First-principles data

At the r2SCAN meta-GGA level, rhombohedral YNiAuZn [R3m] shows a frequency of the lowest Γ-point optical mode (negative values denote imaginary frequencies) of 91.28 cm^-1.

According to GGA-PBEsol, tetragonal Ag2Rh5 [I4/mmm] (uniaxial [001] strain of +2%) has a frequency of the lowest Γ-point optical mode (negative values denote imaginary frequencies) of 65.22 cm^-1.

According to r2SCAN meta-GGA, tetragonal Ni2B [I4/mcm] (under 8 GPa pressure) has a frequency of the lowest Γ-point optical mode (negative values denote imaginary frequencies) of 172.1 cm^-1.

At the r²SCAN+D3(BJ) level, cubic Kr [Pm-3n] (under 1.5 GPa pressure) shows a frequency of the lowest Γ-point optical mode (negative values denote imaginary frequencies) of 25.77 cm^-1.

According to GGA-PBEsol, Al3NAs2 [I-4m2] has a frequency of the lowest Γ-point optical mode (negative values denote imaginary frequencies) of 78.83 cm^-1, a mean phonon thermal conductivity κph at a temperature of 300 K of 17.22 W m-1 K-1, a phonon thermal conductivity perpendicular to the c-axis at 300 K of 20.41 W m-1 K-1 and an average lattice thermal conductivity of the isotopically pure crystal at 300 K of 17.22 W m-1 K-1.

At the GGA-PBEsol level, orthorhombic NaGaSeTe [I2_12_12_1] shows a frequency of the lowest Γ-point optical mode (negative values denote imaginary frequencies) of 34.41 cm^-1, an ε∞ (isotropic average) of 6.389 and a mean long-wavelength refractive index of 2.528.

At the MACE-MPA-0+D3(BJ) (machine-learned potential) level, trigonal ordered GaP0.5As0.5 [P3m1] shows a frequency of the lowest Γ-point optical mode (negative values denote imaginary frequencies) of 41.12 cm^-1.

At the MACE-MPA-0 (machine-learned potential) level, AgReO4 [I-4] shows a frequency of the lowest Γ-point optical mode (negative values denote imaginary frequencies) of 56.35 cm^-1.

At the GGA-PBEsol level, cubic Sr2RuAlO6 [Fm-3m] (remark: not the ground state) shows a frequency of the lowest Γ-point optical mode (negative values denote imaginary frequencies) of 33.20 cm^-1.

At the r2SCAN meta-GGA level, GeSiO4 [Cmmm] (at 8 GPa) shows a frequency of the lowest Γ-point optical mode (negative values denote imaginary frequencies) of 184.8 cm^-1, a mean phonon thermal conductivity κph at a temperature of 300 K of 68.16 W m-1 K-1 and an average lattice thermal conductivity of the isotopically pure crystal at 300 K of 72.33 W m-1 K-1.

At the HSE12s level, rhombohedral CaInSeS [R3m] (lattice fixed to that of CaYSeS) shows a frequency of the lowest Γ-point optical mode (negative values denote imaginary frequencies) of 87.91 cm^-1.

At the GGA-PBEsol level, tetragonal NbAg4 [I4/m] (biaxially strained by -2% in the (001) plane) shows a frequency of the lowest Γ-point optical mode (negative values denote imaginary frequencies) of 120.0 cm^-1.

At the GGA-PBEsol level, Cd6SnO8 [Fm-3m] shows a frequency of the lowest Γ-point optical mode (negative values denote imaginary frequencies) of 59.74 cm^-1.

At the r2SCAN meta-GGA level, cubic Ba2MnTeO6 [Fm-3m] (ε_biax = +1.5% in the (001) plane, all other strains zero) (remark: not the ground state) shows a frequency of the lowest Γ-point optical mode (negative values denote imaginary frequencies) of 102.5 cm^-1.

According to PET-MAD-S 1.6 (machine-learned potential), ZrAuCu4 [F-43m] (+1.6% biaxial strain in the (111) plane) has a frequency of the lowest Γ-point optical mode (negative values denote imaginary frequencies) of 97.68 cm^-1.

Experimentally, CdSe (P63mc) has a thermal conductivity of 6.2 W/(m K) (wurtzite, single crystal) and a thermal conductivity of 6.2 W/(m K) (hexagonal, point group 6mm, single crystal, in the basal plane, 293 K). According to GGA-PBEsol, hexagonal CdSe has a frequency of the lowest Γ-point optical mode (negative values denote imaginary frequencies) of 33.00 cm^-1, a mean phonon thermal conductivity κph at a temperature of 300 K of 7.735 W m-1 K-1, a phonon thermal conductivity perpendicular to the c-axis at 300 K of 7.368 W m-1 K-1 and an average lattice thermal conductivity of the isotopically pure crystal at 300 K of 7.939 W m-1 K-1.

In experiments on unstrained CdSiP2 (I-42d), the thermal conductivity is 13.6 W/(m K) (295 K). In experiments on unstrained CdSiP2 (chalcopyrite, I-42d), the thermal conductivity is 13.6 W/(m K) (single crystal). At the r2SCAN meta-GGA level, CdSiP2 chalcopyrite (biaxially strained by -1.5% in the (001) plane) shows a frequency of the lowest Γ-point optical mode (negative values denote imaginary frequencies) of 69.04 cm^-1, a mean phonon thermal conductivity κph at a temperature of 300 K of 14.59 W m-1 K-1, a phonon thermal conductivity perpendicular to the c-axis at 300 K of 14.85 W m-1 K-1, a c-axis κ_lat at 300 K of 14.05 W m-1 K-1 and an average lattice thermal conductivity of the isotopically pure crystal at 300 K of 15.06 W m-1 K-1.

At the HSE06 hybrid DFT level, CuIn2SnBi [P3m1] shows a frequency of the lowest Γ-point optical mode (negative values denote imaginary frequencies) of 47.90 cm^-1.

According to MACE-MPA-0+D3(BJ) (machine-learned potential), rhombohedral Ca2AsPS6 [R3] (biaxially strained by -1% in the (0001) plane) has a frequency of the lowest Γ-point optical mode (negative values denote imaginary frequencies) of 58.18 cm^-1.

According to PET-OMAD-S (machine-learned potential), cubic MgCu2Sn [Fm-3m] has a frequency of the lowest Γ-point optical mode (negative values denote imaginary frequencies) of 85.33 cm^-1.

According to r2SCAN meta-GGA, tetragonal ordered CaS0.75Se0.25 [P4/mmm] (under 0.5 GPa pressure) has a frequency of the lowest Γ-point optical mode (negative values denote imaginary frequencies) of 76.94 cm^-1, an ε∞ (isotropic average) of 4.729, a mean long-wavelength refractive index of 2.175 and a ne − no of -0.003.

At the r2SCAN meta-GGA level, tetragonal Cs2MgSiS4 [I-42m] shows a frequency of the lowest Γ-point optical mode (negative values denote imaginary frequencies) of 29.00 cm^-1.

According to WC, ZrNi2Si2 [I4/mmm] has a frequency of the lowest Γ-point optical mode (negative values denote imaginary frequencies) of 167.8 cm^-1.

At the SevenNet-l3i5+D3(BJ) (machine-learned potential) level, triclinic ZnCdAl2Br8 [P1] (lattice fixed to that of ZnCdAl2Cl8) shows a frequency of the lowest Γ-point optical mode (negative values denote imaginary frequencies) of 32.43 cm^-1.